Relaxed structures from a DFT study of Ir on Hf's site in HfO2 (P42/nmc)

They can include metastable forms and reference structures, such as a clean host or a free molecule. Learned potentials proposed many of the starting structures, and made any amorphous part.

A periodic cell (Hf19IrO40, charge -3), relaxed in HSE06:
60
Lattice="3.5764 7.1528 -5.2019 3.5764 7.1528 5.2019 7.1528 -3.5764 -5.2019" pbc="T T T"
O 9.791 2.206 -8.288
O 8.162 4.425 -7.545
Hf 6.31 4.51 -6.415
Hf 9.797 4.659 -6.366
O 9.56 2.749 -5.662
O 6.492 2.671 -5.577
O 13.702 9.736 -5.583
O 6.311 6.342 -5.416
O 9.702 6.479 -5.381
O 11.605 8.136 -5.049
O 7.902 8.189 -4.952
O 8.029 0.867 -4.942
O 8.05 4.597 -4.881
O 4.887 4.415 -4.781
Hf 8.053 2.733 -3.97
Hf 11.512 6.366 -3.959
Hf 8.01 -0.877 -3.926
Hf 4.487 6.226 -3.913
Hf 7.988 6.452 -3.878
Hf 11.582 9.83 -3.85
Hf 8.069 9.885 -3.878
Hf 4.378 2.658 -3.828
O 9.876 2.669 -3.017
O 2.524 2.624 -2.901
O 6.249 2.648 -2.93
O 6.281 6.034 -2.86
O 9.808 5.96 -2.908
O 6.236 9.859 -2.873
O 9.826 10.102 -2.908
O 6.242 -0.795 -2.813
O 8.275 8.063 -2.515
O 8.03 1.027 -2.438
O 4.17 7.659 -2.362
O 11.415 7.981 -2.408
O 4.438 1.06 -2.269
O 8.08 11.721 -2.265
O 8.041 4.211 -2.229
O 4.41 4.27 -2.217
Hf 6.277 1.028 -1.397
Hf 9.859 4.382 -1.352
Hf 6.225 4.522 -1.38
Hf 6.198 11.639 -1.418
Hf 2.562 4.517 -1.318
Ir 5.361 8.882 -1.284
Hf 2.672 0.953 -1.249
Hf 9.737 8.019 -1.181
O 2.53 2.72 -0.298
O 9.905 6.186 -0.285
O 6.197 2.759 -0.242
O 6.583 10.06 -0.213
O 6.314 5.983 -0.003
O 0.951 0.895 0.332
O 8.346 4.36 0.305
O 4.191 4.524 0.349
O 4.379 8.048 0.32
O 8.288 8.008 0.397
Hf 8.064 6.163 1.245
Hf 4.657 6.229 1.406
O 6.415 6.234 2.468
O 4.522 7.836 2.915

A periodic cell (Hf19IrO40, charge +5, net moment 2 μB), relaxed in HSE06 with forces of up to 0.36 eV/Å left:
60
Lattice="3.5764 7.1528 -5.2019 3.5764 7.1528 5.2019 7.1528 -3.5764 -5.2019" pbc="T T T"
O 9.957 2.901 -7.983
O 9.918 5.993 -7.994
O 7.936 4.455 -7.626
Hf 6.112 4.442 -6.625
Hf 9.593 4.462 -6.47
O 6.162 6.203 -5.513
O 6.21 2.718 -5.421
O 13.41 9.91 -5.388
O 9.857 2.677 -5.339
O 9.832 6.244 -5.341
O 8.004 0.96 -5.008
O 8.035 4.477 -5.027
O 7.971 8.016 -5.023
O 11.771 8.008 -4.962
Hf 4.457 6.225 -4.064
Hf 8.003 -0.808 -3.995
Hf 8.074 9.813 -4.008
Hf 4.503 2.714 -3.941
Hf 7.994 2.72 -3.927
Hf 8.075 6.253 -3.947
Hf 11.678 9.859 -3.881
Hf 11.601 6.344 -3.779
O 2.74 2.654 -2.878
O 6.17 6.782 -2.911
O 6.147 9.343 -2.862
O 9.838 9.801 -2.862
O 6.259 2.66 -2.795
O 9.846 6.365 -2.769
O 9.698 2.695 -2.711
O 4.568 4.55 -2.503
O 7.854 11.497 -2.498
O 4.504 0.729 -2.441
O 8.036 0.758 -2.414
O 7.971 4.635 -2.446
O 8.173 8.105 -2.364
O 11.762 8.117 -2.386
Ir 6.571 8.056 -1.419
Hf 6.248 0.789 -1.327
Hf 2.675 0.925 -1.295
Hf 6.277 4.308 -1.297
Hf 2.845 4.554 -1.337
Hf 9.784 4.559 -1.287
Hf 10.011 8.104 -1.289
Hf 6.155 11.728 -1.261
O 4.611 8.007 -1.004
O 6.52 6.392 -0.547
O 6.386 9.687 -0.451
O 6.258 2.556 -0.226
O 2.735 2.784 -0.245
O 9.809 6.324 -0.166
O 4.629 4.526 0.139
O 7.937 8.063 0.105
O 7.911 11.586 0.125
O 7.965 4.455 0.18
O 0.9 0.947 0.271
O 4.558 8.023 0.414
Hf 8.047 6.202 1.324
Hf 4.288 6.15 1.423
O 6.165 6.143 2.215
O 4.423 8.044 2.847

A periodic cell (Hf19IrO40, charge +6, net moment 1 μB), relaxed in HSE06 with forces of up to 0.12 eV/Å left:
60
Lattice="3.5764 7.1528 -5.2019 3.5764 7.1528 5.2019 7.1528 -3.5764 -5.2019" pbc="T T T"
O 10.013 2.856 -7.941
O 9.835 6.058 -7.828
O 7.981 4.423 -7.568
Hf 6.15 4.381 -6.465
Hf 9.702 4.384 -6.465
Hf 9.876 7.889 -6.338
O 6.295 6.212 -5.402
O 6.075 2.596 -5.322
O 9.951 2.659 -5.317
O 13.36 9.973 -5.329
O 9.995 6.04 -5.249
O 8.049 0.901 -5.058
O 8.051 4.322 -5.062
O 4.406 4.514 -5.022
O 11.682 8.044 -4.927
O 8.323 7.955 -4.734
Hf 8.18 6.09 -3.989
Hf 4.48 6.275 -4.046
Hf 7.835 -0.84 -3.883
Hf 4.475 2.709 -3.857
Hf 8.352 9.854 -3.927
Hf 11.696 9.875 -3.881
Hf 8.036 2.6 -3.842
Hf 11.684 6.254 -3.808
O 6.313 6.336 -2.985
O 2.724 2.538 -2.76
O 6.282 2.566 -2.72
O 9.747 2.595 -2.707
O 9.794 6.436 -2.666
O 9.946 9.746 -2.696
O 4.531 4.423 -2.48
O 8.072 4.475 -2.455
O 8.09 0.691 -2.377
O 11.817 8.085 -2.401
O 7.939 11.459 -2.403
O 4.515 0.695 -2.187
O 4.956 8.487 -2.223
O 7.776 8.509 -2.05
O 6.286 6.35 -1.583
Hf 2.588 0.772 -1.408
Hf 6.308 4.208 -1.335
Hf 2.844 4.588 -1.337
Hf 10.041 8.086 -1.311
Hf 9.746 4.639 -1.223
Hf 6.196 11.788 -1.196
Ir 6.294 8.205 -0.988
O 2.927 2.684 -0.344
O 6.258 9.937 -0.211
O 6.376 2.585 -0.131
O 9.74 6.374 -0.03
O 0.916 0.97 0.217
O 4.785 4.567 0.176
O 7.875 4.587 0.207
O 4.89 7.885 0.327
O 7.58 7.916 0.447
O 2.746 2.786 1.068
Hf 4.33 6.167 1.438
Hf 8.069 6.207 1.536
O 6.159 6.21 2.389
O 4.32 8.054 2.817

A periodic cell (Hf19IrO40, charge +7, net moment 2 μB), relaxed in DD-RSH-CAM with forces of up to 0.21 eV/Å left:
60
Lattice="3.5764 7.1528 -5.2019 3.5764 7.1528 5.2019 7.1528 -3.5764 -5.2019" pbc="T T T"
O 10.024 2.859 -7.903
O 9.906 5.974 -7.815
O 7.956 4.413 -7.565
Hf 6.121 4.362 -6.455
Hf 9.635 4.364 -6.418
Hf 9.884 7.882 -6.324
O 6.274 6.2 -5.4
O 6.046 2.577 -5.317
O 9.924 2.655 -5.275
O 13.364 9.957 -5.311
O 9.962 6.035 -5.233
O 8.054 0.925 -5.075
O 8.009 4.31 -5.055
O 4.391 4.496 -5.039
O 11.672 8.033 -4.949
O 8.303 7.962 -4.747
Hf 4.467 6.257 -4.064
Hf 8.163 6.091 -3.994
Hf 8.347 9.865 -3.96
Hf 7.838 -0.813 -3.936
Hf 11.697 9.851 -3.88
Hf 8.043 2.596 -3.821
Hf 4.517 2.742 -3.812
Hf 11.669 6.258 -3.786
Hf 4.531 -1.015 -3.616
O 6.3 6.444 -2.964
O 2.746 2.503 -2.797
O 6.289 2.585 -2.698
O 9.746 2.619 -2.672
O 9.776 6.452 -2.654
O 9.935 9.733 -2.702
O 4.549 4.438 -2.502
O 8.059 4.506 -2.457
O 8.085 0.696 -2.396
O 11.841 8.074 -2.42
O 7.927 11.456 -2.421
O 5.089 8.56 -2.275
O 4.548 0.654 -2.216
O 7.781 8.55 -2.032
O 6.243 6.384 -1.58
Hf 2.606 0.764 -1.42
Hf 6.321 4.224 -1.321
Hf 2.865 4.615 -1.331
Hf 10.078 8.089 -1.316
Hf 9.749 4.632 -1.225
Hf 6.19 11.795 -1.206
Ir 6.352 8.201 -0.889
O 2.918 2.689 -0.387
O 6.225 9.919 -0.203
O 6.376 2.588 -0.126
O 9.736 6.381 -0.026
O 0.908 0.968 0.224
O 4.768 4.579 0.155
O 7.893 4.571 0.204
O 4.853 7.892 0.279
O 7.565 7.849 0.428
O 2.745 2.784 1.011
Hf 4.324 6.172 1.45
O 6.164 6.216 2.373
O 4.329 8.064 2.81

A periodic cell (Hf19IrO40, charge +6, net moment 3 μB), relaxed in DD-RSH-CAM with forces of up to 0.14 eV/Å left:
60
Lattice="3.5764 7.1528 -5.2019 3.5764 7.1528 5.2019 7.1528 -3.5764 -5.2019" pbc="T T T"
O 10.033 2.838 -7.939
O 9.816 6.088 -7.834
O 8.003 4.408 -7.569
Hf 6.162 4.368 -6.469
Hf 9.754 4.392 -6.466
Hf 9.886 7.898 -6.357
O 6.296 6.199 -5.407
O 6.093 2.598 -5.318
O 9.939 2.647 -5.316
O 9.986 6.062 -5.254
O 13.368 9.963 -5.326
O 8.07 4.328 -5.063
O 8.035 0.897 -5.041
O 4.408 4.485 -5.028
O 11.678 8.053 -4.921
O 8.292 7.959 -4.774
Hf 4.489 6.241 -4.057
Hf 8.179 6.093 -4.002
Hf 8.347 9.858 -3.953
Hf 7.834 -0.85 -3.886
Hf 8.055 2.614 -3.859
Hf 11.696 9.876 -3.871
Hf 4.487 2.664 -3.827
Hf 11.682 6.265 -3.805
O 6.316 6.353 -2.974
O 2.72 2.558 -2.754
O 6.314 2.565 -2.718
O 9.754 2.595 -2.698
O 9.777 6.46 -2.668
O 9.928 9.732 -2.699
O 4.551 4.403 -2.484
O 8.081 4.483 -2.459
O 8.112 0.658 -2.36
O 11.815 8.091 -2.388
O 7.948 11.461 -2.406
O 4.517 0.754 -2.237
O 4.864 8.491 -2.149
O 7.666 8.576 -2.088
O 6.283 6.349 -1.581
Hf 2.601 0.778 -1.396
Hf 2.857 4.589 -1.355
Hf 6.325 4.213 -1.336
Hf 10.062 8.08 -1.286
Hf 9.753 4.621 -1.23
Hf 6.206 11.778 -1.185
Ir 6.253 8.219 -0.973
O 2.908 2.698 -0.348
O 6.223 9.923 -0.166
O 6.373 2.588 -0.134
O 9.766 6.348 -0.039
O 0.939 0.951 0.242
O 4.787 4.57 0.171
O 7.883 4.58 0.209
O 4.846 7.875 0.337
O 7.598 7.892 0.394
O 2.743 2.811 1.054
Hf 4.335 6.164 1.44
Hf 8.065 6.201 1.527
O 6.171 6.215 2.393
O 4.331 8.066 2.84

A periodic cell (Hf19IrO40, charge +5), relaxed in DD-RSH-CAM with forces of up to 0.16 eV/Å left:
60
Lattice="3.5764 7.1528 -5.2019 3.5764 7.1528 5.2019 7.1528 -3.5764 -5.2019" pbc="T T T"
O 9.963 2.9 -7.99
O 9.916 5.993 -7.987
O 7.941 4.429 -7.615
Hf 9.614 4.448 -6.46
O 6.169 6.191 -5.514
O 6.206 2.709 -5.416
O 13.385 9.922 -5.387
O 9.873 2.668 -5.345
O 9.827 6.238 -5.335
O 8.024 0.955 -4.998
O 8.05 4.462 -5.026
O 7.991 8.018 -4.991
O 11.771 8.001 -4.962
Hf 4.449 6.218 -4.073
Hf 8.003 -0.813 -3.988
Hf 8.072 6.236 -3.967
Hf 8.067 9.828 -4.026
Hf 4.505 2.695 -3.943
Hf 8.006 2.714 -3.92
Hf 11.663 9.876 -3.889
Hf 11.597 6.343 -3.772
O 6.175 6.805 -2.97
O 2.743 2.67 -2.9
O 6.149 9.314 -2.923
O 9.815 9.79 -2.859
O 6.257 2.658 -2.799
O 9.837 6.385 -2.761
O 9.718 2.695 -2.721
O 4.578 4.56 -2.506
O 7.854 11.504 -2.507
O 4.508 0.724 -2.39
O 8.031 0.764 -2.412
O 7.979 4.623 -2.45
O 11.769 8.134 -2.389
O 8.186 8.086 -2.244
Hf 2.859 4.553 -1.351
Ir 6.576 8.04 -1.45
Hf 9.688 11.583 -1.433
Hf 6.257 0.788 -1.299
Hf 2.671 0.918 -1.289
Hf 6.283 4.305 -1.313
Hf 9.791 4.573 -1.277
Hf 10.052 8.106 -1.273
Hf 6.153 11.746 -1.274
O 4.618 8.032 -0.948
O 6.451 6.394 -0.658
O 6.386 9.686 -0.588
O 2.749 2.778 -0.27
O 6.275 2.564 -0.222
O 9.809 6.337 -0.158
O 4.63 4.518 0.134
O 7.886 11.573 0.117
O 7.945 4.494 0.183
O 7.835 8.039 0.219
O 0.888 0.945 0.273
O 4.551 8.042 0.445
Hf 4.309 6.161 1.407
Hf 8.057 6.218 1.356
O 6.17 6.137 2.224
O 4.425 8.066 2.871

A periodic cell (Hf19IrO40, charge +5), relaxed in DD-RSH-CAM with forces of up to 0.15 eV/Å left:
60
Lattice="3.5764 7.1528 -5.2019 3.5764 7.1528 5.2019 7.1528 -3.5764 -5.2019" pbc="T T T"
O 9.961 2.89 -7.974
O 9.941 5.995 -7.967
O 7.964 4.458 -7.606
Hf 6.117 4.437 -6.626
Hf 9.621 4.441 -6.438
O 6.163 6.204 -5.521
O 6.184 2.702 -5.428
O 13.375 9.929 -5.374
O 9.863 2.66 -5.324
O 9.84 6.225 -5.32
O 8.01 0.96 -5.012
O 8.039 4.464 -5.014
O 7.988 8.009 -5.019
O 11.771 7.988 -4.963
Hf 4.451 6.228 -4.067
Hf 8.013 -0.797 -3.998
Hf 4.485 2.692 -3.975
Hf 8.072 9.797 -3.992
Hf 7.998 2.705 -3.923
Hf 8.063 6.257 -3.939
Hf 11.671 9.868 -3.884
Hf 11.6 6.325 -3.77
O 6.16 6.839 -2.975
O 2.739 2.655 -2.899
O 6.17 9.381 -2.922
O 9.848 9.842 -2.865
O 6.245 2.651 -2.808
O 9.693 2.706 -2.702
O 9.845 6.351 -2.749
O 4.571 4.549 -2.504
O 7.857 11.516 -2.489
O 4.515 0.72 -2.414
O 8.033 0.77 -2.418
O 7.955 4.644 -2.43
O 8.2 8.146 -2.366
O 11.752 8.122 -2.39
Ir 6.554 8.096 -1.495
Hf 6.266 0.761 -1.304
Hf 2.681 0.919 -1.295
Hf 6.266 4.229 -1.317
Hf 2.85 4.551 -1.348
Hf 9.785 4.577 -1.274
Hf 10.007 8.101 -1.3
Hf 6.149 11.751 -1.261
O 4.632 7.991 -0.951
O 6.48 6.373 -0.664
O 6.409 9.716 -0.548
O 2.75 2.783 -0.27
O 6.287 2.525 -0.219
O 9.791 6.342 -0.146
O 4.656 4.531 0.137
O 7.824 8.024 0.148
O 7.898 11.594 0.126
O 7.929 4.499 0.186
O 0.88 0.957 0.272
O 4.577 8.006 0.444
Hf 8.087 6.202 1.394
Hf 4.295 6.143 1.45
O 6.178 6.138 2.219
O 4.426 8.043 2.866

A periodic cell (Hf19IrO40, charge +4, net moment 3 μB), relaxed in DD-RSH-CAM with forces of up to 0.11 eV/Å left:
60
Lattice="3.5764 7.1528 -5.2019 3.5764 7.1528 5.2019 7.1528 -3.5764 -5.2019" pbc="T T T"
O 9.969 2.835 -7.982
O 9.811 6.078 -7.934
O 7.973 4.455 -7.545
Hf 6.181 4.461 -6.472
Hf 9.744 4.49 -6.516
O 6.256 6.302 -5.484
O 6.134 2.691 -5.379
O 9.977 2.766 -5.395
O 13.39 9.946 -5.403
O 9.998 6.147 -5.324
O 8.05 0.976 -5.028
O 8.068 4.438 -5.013
O 4.423 4.555 -4.981
O 11.718 8.064 -4.919
O 8.296 8.008 -4.777
Hf 8.369 9.889 -3.986
Hf 7.818 -0.769 -3.918
Hf 8.049 2.717 -3.861
Hf 4.516 2.801 -3.855
Hf 8.069 6.185 -3.905
Hf 4.592 6.319 -3.94
Hf 11.744 9.884 -3.905
Hf 11.587 6.317 -3.786
O 6.311 5.946 -2.994
O 2.703 2.573 -2.858
O 9.814 2.504 -2.844
O 6.297 2.647 -2.793
O 9.942 9.727 -2.766
O 9.782 6.461 -2.702
O 4.463 4.408 -2.394
O 8.175 4.413 -2.381
O 11.765 8.07 -2.356
O 8.01 11.45 -2.404
O 8.08 0.68 -2.35
O 4.522 0.726 -2.205
O 4.879 8.146 -2.131
O 7.755 8.203 -2.074
Hf 2.61 0.825 -1.461
Hf 6.31 4.46 -1.401
Hf 2.79 4.635 -1.309
Hf 9.976 8.14 -1.32
Hf 6.247 11.808 -1.264
Hf 6.291 0.826 -1.161
Hf 9.797 4.627 -1.148
Ir 6.308 8.102 -0.908
O 6.315 9.913 -0.494
O 6.385 6.279 -0.427
O 2.8 2.691 -0.349
O 6.361 2.687 -0.211
O 9.753 6.434 -0.088
O 4.611 4.518 0.169
O 0.852 0.999 0.299
O 8.058 4.527 0.273
O 4.853 8.057 0.426
O 7.718 8.096 0.482
O 2.732 2.718 1.074
Hf 4.393 6.215 1.324
Hf 8.003 6.252 1.415
O 6.167 6.251 2.356
O 4.325 8.069 2.868

A periodic cell (Hf19IrO40, charge +3, net moment 2 μB), relaxed in DD-RSH-CAM with forces of up to 0.26 eV/Å left:
60
Lattice="3.5764 7.1528 -5.2019 3.5764 7.1528 5.2019 7.1528 -3.5764 -5.2019" pbc="T T T"
O 9.891 2.88 -8.076
O 9.964 6.032 -7.931
O 7.945 4.456 -7.58
Hf 9.705 4.406 -6.536
Hf 6.197 4.455 -6.479
Hf 9.882 7.922 -6.312
O 6.065 2.657 -5.457
O 10.031 2.703 -5.461
O 6.24 6.263 -5.509
O 13.298 9.886 -5.489
O 9.889 6.106 -5.305
O 4.34 4.493 -5.053
O 8.055 0.985 -5.041
O 8.043 4.373 -5.045
O 11.687 7.962 -4.951
O 8.123 8.002 -4.791
Hf 4.489 6.208 -3.965
Hf 11.625 9.837 -3.995
Hf 8.034 9.884 -3.966
Hf 8.086 -0.776 -3.939
Hf 4.464 2.76 -3.904
Hf 8.012 6.133 -3.945
Hf 8.049 2.681 -3.821
Hf 11.529 6.276 -3.74
O 6.255 5.915 -3.005
O 6.268 10.185 -3.005
O 9.853 2.516 -2.901
O 2.686 2.56 -2.895
O 6.244 2.85 -2.9
O 9.783 9.643 -2.868
O 9.706 6.491 -2.73
O 7.922 0.948 -2.384
O 4.388 4.431 -2.435
O 8.177 4.418 -2.389
O 11.731 8.066 -2.376
O 8.134 11.667 -2.435
O 4.603 0.793 -2.242
O 4.891 8.052 -2.077
O 7.622 8.057 -2.074
Hf 6.276 4.389 -1.454
Hf 6.247 11.708 -1.454
Hf 2.682 0.893 -1.41
Hf 2.749 4.476 -1.276
Hf 9.975 8.108 -1.332
Hf 9.79 4.596 -1.112
Ir 6.259 8.048 -0.909
O 6.152 6.315 -0.361
O 6.35 9.782 -0.353
O 6.37 2.634 -0.284
O 2.709 2.673 -0.303
O 9.783 6.409 -0.102
O 4.601 4.446 0.149
O 7.977 4.56 0.246
O 0.824 0.936 0.408
O 7.74 8.009 0.442
O 4.773 8.085 0.442
Hf 4.479 6.181 1.293
Hf 8.144 6.243 1.463
O 6.257 6.387 2.302
O 4.339 8.154 2.961

A periodic cell (Hf19IrO40, charge +2, net moment 3 μB), relaxed in DD-RSH-CAM:
60
Lattice="3.5764 7.1528 -5.2019 3.5764 7.1528 5.2019 7.1528 -3.5764 -5.2019" pbc="T T T"
O 9.857 2.887 -8.142
O 9.964 6.067 -7.931
O 7.963 4.491 -7.583
Hf 9.763 4.383 -6.588
Hf 6.213 4.533 -6.501
Hf 9.89 7.888 -6.31
O 13.222 9.893 -5.577
O 5.998 2.692 -5.546
O 10.098 2.672 -5.546
O 6.28 6.324 -5.501
O 9.938 6.056 -5.303
O 8.05 1.007 -5.061
O 8.046 4.355 -5.062
O 4.377 4.62 -5.067
O 11.671 7.944 -4.951
O 8.212 7.986 -4.772
Hf 11.625 9.835 -4.056
Hf 4.443 2.862 -4.005
Hf 8.044 6.112 -3.951
Hf 8.055 -0.751 -3.949
Hf 4.532 6.281 -3.888
Hf 7.991 9.813 -3.889
Hf 8.05 2.682 -3.821
Hf 11.533 6.271 -3.732
O 9.891 2.495 -2.991
O 6.208 2.87 -2.991
O 6.303 5.913 -3.023
O 6.219 10.182 -3.023
O 2.718 2.61 -2.893
O 9.817 9.632 -2.938
O 9.709 6.453 -2.73
O 4.383 4.485 -2.457
O 8.14 11.609 -2.458
O 7.914 0.978 -2.399
O 8.186 4.387 -2.402
O 11.712 8.027 -2.38
O 4.592 0.723 -2.208
O 4.824 7.997 -2.048
O 7.695 8.101 -2.045
Hf 2.685 0.894 -1.451
Hf 6.275 4.388 -1.464
Hf 6.248 11.707 -1.464
Hf 9.912 8.134 -1.385
Hf 2.733 4.406 -1.298
Hf 9.785 4.629 -1.109
Ir 6.259 8.047 -0.852
O 6.449 2.624 -0.374
O 6.123 6.212 -0.445
O 6.393 9.882 -0.442
O 2.667 2.614 -0.298
O 9.736 6.46 -0.101
O 4.566 4.321 0.135
O 7.999 4.575 0.25
O 0.733 0.954 0.43
O 7.673 8.033 0.497
O 4.846 8.061 0.497
Hf 4.503 6.078 1.196
Hf 8.141 6.248 1.47
O 6.227 6.332 2.308
O 4.353 8.221 2.995

A periodic cell (Hf19IrO40, charge +1, net moment 2 μB), relaxed in DD-RSH-CAM with forces of up to 0.28 eV/Å left:
60
Lattice="3.5764 7.1528 -5.2019 3.5764 7.1528 5.2019 7.1528 -3.5764 -5.2019" pbc="T T T"
O 9.838 2.801 -8.055
O 8.039 4.545 -7.512
Hf 6.291 4.459 -6.452
Hf 9.923 4.454 -6.527
O 6.287 6.301 -5.564
O 6.11 2.665 -5.473
O 9.976 2.702 -5.463
O 13.314 9.863 -5.473
O 9.858 6.165 -5.343
O 8.067 0.965 -4.955
O 8.021 4.405 -4.951
O 4.41 4.537 -5.019
O 8.123 8.031 -4.857
O 11.657 7.974 -4.9
Hf 4.454 2.767 -3.963
Hf 11.624 9.83 -3.972
Hf 8.122 -0.831 -3.936
Hf 7.975 6.201 -3.932
Hf 4.457 6.262 -3.912
Hf 8.063 9.83 -3.915
Hf 4.608 -0.909 -3.756
Hf 8.057 2.685 -3.812
Hf 11.491 6.27 -3.754
O 6.223 5.862 -3.059
O 6.298 10.231 -3.06
O 2.667 2.503 -3.017
O 9.89 2.582 -2.904
O 6.217 2.79 -2.914
O 9.834 9.708 -2.861
O 6.406 -1.011 -2.753
O 9.692 6.382 -2.755
O 4.331 4.373 -2.406
O 8.193 11.716 -2.408
O 4.597 0.814 -2.285
O 7.989 0.996 -2.315
O 8.114 4.373 -2.314
O 11.637 7.975 -2.314
O 4.739 8.034 -2.19
O 7.778 8.053 -2.193
Hf 2.692 0.897 -1.465
Hf 6.204 4.384 -1.452
Hf 6.321 11.707 -1.45
Hf 2.655 4.489 -1.253
Hf 9.751 8.065 -1.328
Hf 6.313 0.812 -1.163
Hf 9.79 4.548 -1.159
Ir 6.259 8.045 -0.932
O 6.084 6.236 -0.513
O 6.436 9.853 -0.517
O 2.644 2.644 -0.364
O 6.36 2.65 -0.276
O 9.814 6.352 -0.14
O 4.531 4.403 0.182
O 8.018 4.539 0.306
O 7.884 7.996 0.315
O 4.636 8.094 0.319
O 0.805 0.911 0.357
Hf 4.496 6.168 1.238
O 6.279 6.441 2.188
O 4.356 8.14 2.928

A periodic cell (Hf19IrO40, net moment 1 μB), relaxed in DD-RSH-CAM with forces of up to 0.25 eV/Å left:
60
Lattice="3.5764 7.1528 -5.2019 3.5764 7.1528 5.2019 7.1528 -3.5764 -5.2019" pbc="T T T"
O 9.824 2.794 -8.056
O 8.049 4.558 -7.492
Hf 9.958 4.466 -6.541
Hf 6.303 4.471 -6.432
O 6.325 6.322 -5.551
O 6.132 2.657 -5.486
O 9.957 2.709 -5.476
O 13.322 9.836 -5.471
O 9.848 6.182 -5.377
O 4.481 4.565 -5.003
O 8.089 0.956 -4.919
O 8.001 4.414 -4.917
O 11.605 7.989 -4.877
O 8.138 8.05 -4.881
Hf 4.437 2.767 -3.996
Hf 11.627 9.831 -3.963
Hf 8.114 -0.859 -3.936
Hf 7.981 6.227 -3.93
Hf 4.453 6.279 -3.878
Hf 8.066 9.814 -3.879
Hf 8.053 2.685 -3.799
Hf 11.507 6.262 -3.779
O 2.67 2.513 -2.999
O 6.232 5.897 -3.036
O 6.288 10.198 -3.038
O 9.895 2.601 -2.91
O 6.208 2.77 -2.917
O 9.848 9.718 -2.86
O 6.389 -0.983 -2.783
O 9.71 6.351 -2.786
O 4.322 4.388 -2.4
O 8.201 11.704 -2.403
O 4.582 0.817 -2.298
O 8.006 1 -2.287
O 8.096 4.369 -2.286
O 4.709 8.03 -2.256
O 11.626 7.961 -2.293
O 7.812 8.059 -2.259
Hf 2.689 0.896 -1.475
Hf 6.185 4.408 -1.442
Hf 6.341 11.683 -1.439
Hf 9.717 8.051 -1.339
Hf 6.304 0.845 -1.183
Hf 2.64 4.475 -1.234
Hf 9.799 4.517 -1.179
Ir 6.261 8.045 -0.954
O 2.609 2.623 -0.351
O 6.05 6.184 -0.439
O 6.472 9.906 -0.443
O 6.351 2.679 -0.271
O 9.824 6.335 -0.175
O 4.458 4.376 0.199
O 0.794 0.891 0.331
O 8.068 4.524 0.328
O 7.904 7.992 0.274
O 4.616 8.099 0.276
Hf 4.512 6.172 1.209
Hf 8.171 6.253 1.419
O 6.279 6.428 2.206
O 4.368 8.131 2.911

A periodic cell (Hf19IrO40, charge -2, net moment 1 μB), relaxed in DD-RSH-CAM with forces of up to 0.23 eV/Å left:
60
Lattice="3.5764 7.1528 -5.2019 3.5764 7.1528 5.2019 7.1528 -3.5764 -5.2019" pbc="T T T"
O 9.783 2.297 -8.221
O 8.106 4.429 -7.486
Hf 6.282 4.54 -6.417
Hf 9.767 4.647 -6.388
O 9.709 2.78 -5.566
O 6.39 2.727 -5.492
O 13.6 9.783 -5.537
O 6.316 6.364 -5.432
O 9.735 6.449 -5.404
O 8.059 0.983 -4.955
O 11.62 8.102 -5.006
O 7.944 8.234 -5.026
O 8.058 4.589 -4.867
O 4.761 4.468 -4.845
Hf 7.996 -0.79 -4.031
Hf 4.426 2.676 -3.908
Hf 8.045 2.775 -3.906
Hf 4.481 6.238 -3.893
Hf 11.503 6.366 -3.877
Hf 7.986 6.477 -3.927
Hf 11.617 9.866 -3.895
Hf 8.094 9.863 -3.813
O 2.598 2.545 -2.974
O 9.868 2.578 -2.975
O 6.225 2.62 -2.89
O 9.764 5.944 -2.927
O 6.304 5.988 -2.904
O 6.195 9.768 -2.912
O 6.285 -0.907 -2.849
O 9.874 9.974 -2.849
O 8.263 8.048 -2.554
O 8.018 0.951 -2.404
O 11.476 7.913 -2.37
O 4.453 0.882 -2.338
O 4.409 4.297 -2.252
O 4.253 7.609 -2.272
O 8.07 11.617 -2.296
O 8.046 4.152 -2.166
Hf 6.253 1.035 -1.36
Hf 6.214 4.535 -1.367
Hf 6.212 11.723 -1.409
Hf 2.667 0.963 -1.31
Hf 9.855 4.468 -1.288
Hf 2.596 4.561 -1.293
Ir 5.424 8.774 -1.285
Hf 9.753 8.116 -1.233
O 2.438 2.724 -0.374
O 9.979 6.283 -0.341
O 6.549 10.03 -0.3
O 6.272 2.772 -0.216
O 6.296 5.996 -0.011
O 4.22 4.459 0.327
O 8.284 8.025 0.339
O 4.451 8.085 0.348
O 0.888 0.895 0.37
O 8.375 4.459 0.375
Hf 4.587 6.228 1.339
Hf 8.026 6.265 1.307
O 6.318 6.201 2.446
O 4.481 7.857 2.921

A periodic cell (Hf19IrO40, charge -3), relaxed in DD-RSH-CAM:
60
Lattice="3.5764 7.1528 -5.2019 3.5764 7.1528 5.2019 7.1528 -3.5764 -5.2019" pbc="T T T"
O 9.79 2.213 -8.284
O 8.159 4.434 -7.538
Hf 6.307 4.511 -6.415
Hf 9.799 4.651 -6.369
O 9.564 2.748 -5.659
O 6.489 2.675 -5.578
O 13.697 9.737 -5.584
O 6.313 6.341 -5.42
O 9.702 6.474 -5.389
O 11.597 8.135 -5.039
O 7.897 8.188 -4.95
O 8.028 0.87 -4.939
O 8.051 4.594 -4.88
O 4.878 4.419 -4.781
Hf 8.053 2.733 -3.967
Hf 11.514 6.365 -3.954
Hf 8.012 -0.875 -3.934
Hf 4.485 6.229 -3.912
Hf 7.991 6.448 -3.884
Hf 8.068 9.88 -3.876
Hf 4.378 2.661 -3.83
Hf 11.584 9.83 -3.85
O 9.874 2.669 -3.015
O 2.526 2.626 -2.901
O 6.249 2.648 -2.932
O 6.282 6.025 -2.871
O 9.812 5.957 -2.914
O 6.232 9.866 -2.875
O 9.828 10.107 -2.915
O 6.245 -0.793 -2.822
O 8.296 8.06 -2.526
O 8.032 1.029 -2.43
O 4.17 7.671 -2.368
O 11.419 7.981 -2.401
O 4.437 1.062 -2.267
O 8.079 11.722 -2.263
O 8.043 4.212 -2.225
O 4.408 4.272 -2.217
Hf 6.275 1.026 -1.399
Hf 9.86 4.383 -1.351
Hf 6.226 4.517 -1.385
Hf 6.202 11.639 -1.414
Hf 2.673 0.951 -1.25
Hf 2.566 4.517 -1.316
Ir 5.366 8.878 -1.285
Hf 9.742 8.023 -1.177
O 2.524 2.72 -0.303
O 9.906 6.188 -0.291
O 6.196 2.756 -0.249
O 6.567 10.065 -0.205
O 6.315 5.962 0.003
O 0.952 0.894 0.331
O 8.354 4.36 0.315
O 4.378 8.054 0.32
O 4.189 4.519 0.356
O 8.294 8.008 0.402
Hf 8.062 6.163 1.247
Hf 4.651 6.229 1.405
O 6.41 6.238 2.463
O 4.521 7.835 2.919
